Computed values

Within GGA-PBEsol, LuGa2AlO6 [#8] is found to have an electron effective mass of 0.31 m0.
As measured, unstrained AgGaS2 (I-42d) has a band gap of 2.7 eV. Within HSE06@PBE, chalcopyrite AgGaS2 [#122] ((001) biaxial strain, ε = +2%) is found to have a calculated minimum vertical band gap of 2.122 eV.
Within GGA-PBE, L11 NiCu [R-3m] is found to have a N(EF) of 0.778 states/eV per atom and a mean Fermi speed of 3.895 10⁵ m/s.
A nanosheet of MoSeTe was studied in r²SCAN, where its WF equals 4.74 eV.
Within GGA-PBEsol, LuAgS2 [#141] ((100) biaxial strain, ε = -0.8%) is found to have a lowest zone-centre optic mode frequency (negative when imaginary) of -43.14 cm⁻¹.
RuIrCo [#156] was studied in r²SCAN, where its calculated electronic band gap equals 0.00 eV.
Ru3Cu3Al2 [#166] (lattice fixed to that of Ag3Cu3Al2) was studied in GGA-PBEsol, where its density of states N(E) averaged over approximately EF ± 0.2 eV equals 0.878 states/eV per atom.
Within PBE+D3(BJ), FeTaS4 [#187] ((0001) biaxial strain, ε = +3%) is found to have an a of 3.329 Å, a cell length c of 11.29 Å, a calculated density of 5.592 g/cm3, a ⟨dNN⟩ of 2.388 Å, a shortest Ta–neighbor distance in the first coordination shell of 2.473 Å and a maximum first-shell Ta–neighbour separation r_max of 2.473 Å.
Within GGA-PBEsol, TiPtSi [#62] ((001) biaxial strain, ε = +3%) is found to have a maximum first-shell Ti–neighbour separation r_max of 3.413 Å and a (001) out-of-plane strain of -2.006 %.
A nanosheet of Sb4S3Se3 (biaxial strain ε∥ = +2%) was studied in GGA-PBEsol (remark: doubtful), where its electron affinity (EA) equals 4.64 eV.
Within GGA-PBE, NiAl2 [#71] ((001) biaxial strain, ε = -0.8%) is found to have a density of states N(E) averaged over approximately EF ± 0.2 eV of 0.281 states/eV per atom, a mean Fermi speed of 7.493 10⁵ m/s, an elastic strain energy of 0.967 meV/atom and a mean in-plane stress σ∥ (positive = tensile) of -1.121 GPa.
SrCu4CTe [#160] was studied in GGA-PBE, where its calculated density equals 6.659 g/cm3, its ⟨dNN⟩ equals 2.385 Å, its a equals 4.110 Å, its cell length c equals 24.62 Å and its Cu-site bond distance averaged over the first neighbor shell equals 2.684 Å.
Within GGA-PBE, TaWMoP3 [#8] ((100) biaxial strain, ε = -1%) is found to have a volume per atom of 14.8 Å3/atom.
Ta2W3CN4 [#38] (-0.5% axial strain in the [001] direction) was studied in PET-MAD-S 1.6 (machine-learned potential), where its volume per atom equals 10.4 Å3/atom.
In the lab, PbTe (phase not stated) shows a band gap of 0.29 eV (298 K, direct, at L, optical absorption). Within rev-vdW-DF2, PbTe [#63] is found to have a calculated electronic band gap of 0.61 eV.
Within MACE-MPA-0 (machine-learned potential), GeSi2 [#164] ((0001) biaxial strain, ε = +1.2%) is found to have a lowest zone-centre optic mode frequency (negative when imaginary) of 79.38 cm⁻¹.
Within MACE-MPA-0 (machine-learned potential), MnFePd3Ni3 [P4mm] (-1% biaxial strain in the (001) plane) is found to have an elastic strain energy of 1.447 meV/atom and a mean in-plane stress σ∥ (positive = tensile) of -1.827 GPa.
Measurements on CaWO4 (I41/a) find a volume of 13.03 Å³/atom (diffraction). Within LDA, CaWO4 [#88] is found to have a volume per atom of 12.2 Å3/atom.
Within GGA-PBEsol, SbBN2 [#59] is found to have a calculated electronic band gap of 0.00 eV.
Ba3Ti2ZrO9 [#65] ((001) biaxial strain, ε = -1.6%) was studied in PET-OMat-S+D3(BJ) (machine-learned potential), where its elastic strain energy equals 7.560 meV/atom and its mean in-plane stress σ∥ (positive = tensile) equals -5.782 GPa.
Ta2NbPO10 [#6] was studied in r²SCAN, where its calculated minimum vertical band gap equals 2.393 eV.
W3Mo2 [Fmmm] (-2% biaxial strain in the (001) plane) was studied in PET-MAD-S 1.6 (machine-learned potential), where its volume per atom equals 15.5 Å3/atom.
Sn3Ge3Si4 [#44] (+1.5% axial strain in the [010] direction) was studied in LDA, where its density of states N(E) averaged over approximately EF ± 0.2 eV equals 0.068 states/eV per atom, its elastic strain energy equals 1.836 meV/atom and its longitudinal stress in uniaxial tension (+) or compression (−) equals 1.555 GPa.
Measurements on NbN (P-6m2) find a volume of 10.44 Å³/atom (diffraction). Within RPBE, WC-type NbN is found to have a volume per atom of 11.1 Å3/atom.